ordered In₀.₇₅Ga₀.₂₅N (Cm), (010) surface, slab thickness = 8.7 Å | PBEsol+D3(BJ) | ionization energy 5.32 eV
BiLiSeTe (Pmn2₁), (100) surface, slab thickness = 4.4 Å | DFT (r2SCAN) | ionization energy 5.06 eV
CdMoO₆Te (P-42₁m), free-standing 2D crystal, 1-layer | PBE+D3(BJ) | ionization energy 8.06 eV
GeSiSn (Imm2), (100) surface, hydrogen-terminated film, 8.2 Å thick | DFT (PBE) | ionization energy 4.49 eV
Ge5SSeTe3 (Cm), (010) surface, 6.2 Å film | PBE0@PBE | ionization energy 5.55 eV
NbVO5 (Cm), (010) surface, 5.6 Å film | DFT (r2SCAN) | ionization energy 6.84 eV
AlAs₂Ga₂Sb (P3m1), (11-20) surface, slab thickness = 6.2 Å | DFT-LDA | ionization energy 5.24 eV
β-NaFeO2-type GaLiS₂, (100) surface, slab thickness = 9.8 Å | PBE0@PBE | ionization energy 7.22 eV
Ga5AlP6 (Cm), (010) surface, 5.8 Å film | DFT (PBEsol) | ionization energy 5.50 eV
BaSrCl4 (P4/mmm), (101) surface, 4.1 Å film | DFT (PBEsol) | ionization energy 7.02 eV
CN₄Si₂ (P2₁/m), (010) surface, slab thickness = 5.5 Å | DFT (PBEsol) | ionization energy 6.05 eV
HfZrS4 (C2/m), sheet, 1 layer | HSE06@PBE | ionization energy 6.91 eV
Si2GeSn (R3m), (11-20) surface, 6.2 Å film, hydrogen-capped | DFT (PBE) | ionization energy 4.76 eV
wurtzite AlN, (10-10) surface, slab thickness = 16.3 Å | HSE06@PBE | ionization energy 6.55 eV; vs measured: AlN (P63mc): ionisation energy 9.5 eV (air-exposed epitaxial film, unchanged after sputter and anneal, synchrotron ARUPS)
ordered In₀.₅Ga₀.₅Se (P3m1), free-standing 2D crystal, 3-layer | vdW-DF-C09 (remark: doubtful) | ionization energy 5.37 eV
ILaO (P4/nmm), free-standing 2D crystal, 1-layer | optB86b-vdW | ionization energy 6.67 eV
half-Heusler ScPdSb (F-43m), (110) surface, 4.4 Å film | DFT (PBEsol) | ionization energy 4.04 eV
BiSbSeTe₂ (R3m), free-standing 2D crystal, 2-layer | DFT-LDA (remark: doubtful) | ionization energy 5.60 eV
ordered AlAs₀.₅P₀.₅ (P3m1), (11-20) surface, slab thickness = 7.9 Å | DFT (PBE) | ionization energy 5.66 eV
HfSe₂ (P2₁/c), (001) surface, slab thickness = 16.2 Å | DFT (PBE) | ionization energy 5.33 eV
ordered GeS₀.₅Se₀.₅ (P2₁/m), free-standing 2D crystal, 1-layer | DFT-LDA | ionization energy 5.07 eV; vs measured: GeS0.5Se0.5 (alloy, Pnma): ionisation energy 5.6 eV (XPS)
S₄SnZr, free-standing 2D crystal | RPBE | ionization energy 6.55 eV
GeSSeSn (R3m), (11-20) surface, slab thickness = 8.0 Å | DFT (r2SCAN) | ionization energy 4.92 eV
CNa₄O₆Zr (C2), (100) surface, slab thickness = 4.7 Å | HSE06@PBE | ionization energy 5.41 eV
beta-O₇Si₂Y₂ (C2/m), (110) surface, slab thickness = 5.4 Å | DFT (PBEsol) | ionization energy 6.16 eV
Bi₂O₂Se (I4/mmm), (101) surface, slab thickness = 3.7 Å | DFT (r2SCAN) | ionization energy 5.25 eV; vs measured: Bi2O2Se (I4/mmm): ionisation energy 5.1 eV (n-type, valence band level)
2H-CSi (P6₃mc), (10-10) surface, hydrogen-terminated film, 13.3 Å thick | DFT (PBEsol) | ionization energy 4.92 eV
Al₄OSSeTe, free-standing 2D crystal | DFT (PBEsol) (remark: doubtful) | ionization energy 4.53 eV
PbSiO4 (Pmn21), (100) surface, 6.0 Å film | HSE06@PBE | ionization energy 8.82 eV
CdTe₃Zn₂ (I-4m2), (100) surface, slab thickness = 6.6 Å | DFT (PBEsol) | ionization energy 5.17 eV
Al2PSb (P3m1), (11-20) surface, 6.1 Å film | PBE+D3(BJ) | ionization energy 5.07 eV
ordered Mg₀.₅Hg₀.₅Te (R3m), (11-20) surface, slab thickness = 9.2 Å | HSE06@PBE | ionization energy 5.78 eV